{"compound": "SnGeTe2", "system": "2D sheet, +4% biaxial strain in its plane", "method": "PBEsol", "remark": "doubtful", "electron affinity [eV]": 3.48}
{"compound": "Zn6S2Se3Te", "space_group": "P3m1, No. 156", "method": "r2SCAN", "computed band gap [eV]": 0.91}
{"compound": "MgZnO2", "space_group": "P3m1, No. 156", "system": "-0.8% biaxial strain in the (0001) plane", "method": "rigid-ion Morse (force field)", "volume [Å³ per atom]": 11.8}
{"compound": "Ga3AlN4", "space_group": "P3m1, No. 156", "method": "r2SCAN", "volume [Å³ per atom]": 11.2}
{"compound": "Sc3BiO6", "space_group": "R-3", "system": "R3 order with 12% unlike pairs", "method": "MACE-MPA-0 (machine-learned potential)", "formation energy [eV per atom]": -3.05}
{"compound": "Sr2LaNbO6", "space_group": "Pmm2", "method": "MACE-MPA-0 (machine-learned potential)", "remark": "without LO-TO splitting", "highest zone-center phonon [cm⁻¹]": 711}
{"compound": "CaH2", "space_group": "Fm-3m, No. 225", "method": "PBE", "shear modulus (Hill average) [GPa]": 31.82, "Young's modulus (Hill average) [GPa]": 76.83, "elastic constant C11 [GPa]": 93.65, "elastic constant C12 [GPa]": 18.78, "elastic constant C44 [GPa]": 28.54}
{"compound": "SnSi7", "space_group": "Amm2, No. 38", "system": "+2% biaxial strain in the (001) plane", "method": "r2SCAN", "lattice constant a [Å]": 4.022, "lattice constant b [Å]": 8.055, "lattice constant c [Å]": 11.00, "density [g/cm³]": 2.938, "mean distance to the nearest neighbour [Å]": 2.399, "shortest distance from Sn to its first shell of neighbours [Å]": 2.523}
{"compound": "Tm2Co3B6", "space_group": "Cmmm, No. 65", "method": "PBE", "lattice constant a [Å]": 7.640, "lattice constant b [Å]": 8.497, "lattice constant c [Å]": 3.456}
{"compound": "ZnSiN2", "space_group": "P3m1, No. 156", "system": "at 1.5 GPa", "method": "AM05", "volume [Å³ per atom]": 10.4}
{"compound": "SrAl2SnO6", "space_group": "R32, No. 155", "method": "SevenNet-l3i5+D3(BJ) (machine-learned potential)", "formation energy [eV per atom]": -2.55}
{"compound": "GaBNP", "space_group": "P-6m2, No. 187", "method": "HSE03", "computed smallest direct gap [eV]": 0.585}
{"compound": "L11 CoPt", "system": "-3% uniaxial strain along [0001]", "method": "PBE", "magnetic moment [μB per atom]": 1.06, "experiment": "unstrained CoPt (L1_0, P4/mmm): saturation moment per atom = 0.95 μB (sample only partially ordered, neutron diffraction)"}
{"compound": "WMoS2Se2", "space_group": "P-6m2, No. 187", "system": "+1% uniaxial strain along [1-100], other dimensions held", "method": "rev-vdW-DF2", "energy relative to the unstrained cell [meV/atom]": 1.110, "uniaxial stress, positive in tension [GPa]": 2.025}
{"compound": "AgLiTaNbO6", "space_group": "R3", "method": "SevenNet-l3i5+D3(BJ) (machine-learned potential)", "volume [Å³ per atom]": 12.3}
{"compound": "YNbO4", "space_group": "P-4m2, No. 115", "system": "at 12 GPa", "method": "GW (G0W0@PBE)", "computed smallest direct gap [eV]": 3.320, "experiment": "YNbO4 (monoclinic fergusonite, C2/c) at ambient pressure: band gap = 4.55 eV (powder, UV-vis diffuse reflectance)"}
{"compound": "Ta5NbN6", "space_group": "Pmm2", "method": "LDA", "remark": "doubtful: it includes the strain energy of another functional's geometry", "formation energy [eV per atom]": -1.61}
{"compound": "B2 MnPd", "method": "PBE", "remark": "not the ground state", "magnetic moment [μB per atom]": 2.20}
{"compound": "GaSb", "system": "on the lattice of GaBi", "method": "PET-OMat-S (machine-learned potential)", "shear modulus (Hill average) [GPa]": 23.48, "Young's modulus (Hill average) [GPa]": 53.11, "elastic constant C11 [GPa]": 47.48, "elastic constant C12 [GPa]": 12.22, "elastic constant C44 [GPa]": 28.45, "Poisson's ratio (Hill average)": 0.131, "experiment": "unstrained GaSb (F-43m): shear modulus = 34 GPa (polycrystal, 298 K), C11 = 88.39 GPa (single crystal, 298 K), C12 = 40.3 GPa (at 298 K, from ultrasonic wave velocities), Poisson's ratio = 0.248 (isotropic average of measured elastic constants); unstrained GaSb (sphalerite, F-43m): Young's modulus = 76 GPa; unstrained GaSb (zincblende, F-43m): C44 = 43.3 GPa (single crystal)"}
{"compound": "HfSiC2", "space_group": "P6_3mc, No. 186", "method": "SevenNet-l3i5 (machine-learned potential)", "elastic constant C44 [GPa]": 30.81, "Poisson's ratio (Hill average)": 0.353, "longitudinal speed of sound in a polycrystal [km/s]": 5.775, "transverse speed of sound in a polycrystal [km/s]": 2.754, "elastic Debye temperature [K]": 386.8}
{"compound": "Sn3Ge3N8", "space_group": "P-6, No. 174", "system": "+3% biaxial strain in the (0001) plane", "method": "PET-MAD-S 1.6 (machine-learned potential)", "volume [Å³ per atom]": 15.1}
{"compound": "Mg2SSe", "space_group": "Cm, No. 8", "method": "PBEsol", "volume [Å³ per atom]": 24.3}
{"compound": "Sn2HfGeSi2N8", "space_group": "Pm", "system": "-0.8% biaxial strain in the (001) plane", "method": "LDA", "remark": "doubtful", "hole mass (harmonic mean over directions) [m_e]": 1.302}
{"compound": "hcp La", "system": "-1.6% biaxial strain in the (0001) plane", "method": "PBEsol", "strain normal to the (0001) plane [%]": 1.002}